Q: What does PBE give for BaAlSiH in P3m1?
A: The V/N is 21.1 Å³/atom.

Q: What does rev-vdW-DF2 give for the niobium molybdenum selenide NbMoSe<sub>4</sub> in P-6m2 ((0001) in-plane biaxial strain of -1.2%)?
A: The V/N is 20.8 Å³/atom.

Experiment gives SiC (R3m) a volume of 10.35 Å³/atom (diffraction).
Q: What does PET-MAD-S 1.6 (machine-learned potential) give for silicon carbide in P3m1?
A: The V/N is 10.4 Å³/atom.

Task: estimate the PBEsol result for the manganese tungsten boride MnWB<sub>2</sub> in Amm2.
Answer: V/N 9.3 Å³/atom

When unstrained AgIn2 (I4/mcm) is measured, the volume is 22.17 Å³/atom (diffraction).
Q: What does PET-OMAD-S (machine-learned potential) give for phi-AgIn<sub>2</sub> in I4/mcm ((001) in-plane biaxial strain of +0.8%)?
A: The V/N is 21.9 Å³/atom.

Q: What does rev-vdW-DF2 give for SnGe3Se4 in Pm?
A: The V/N is 24.5 Å³/atom.

As measured, TiO2 (Pbca) has a volume of 10.72 Å³/atom (diffraction).
Q: What does PBE give for brookite (titania)?
A: The V/N is 11.0 Å³/atom.

Q: What does PBEsol give for Pt<sub>2</sub>Ni<sub>2</sub>SiGe<sub>3</sub> in Pm?
A: The V/N is 14.4 Å³/atom.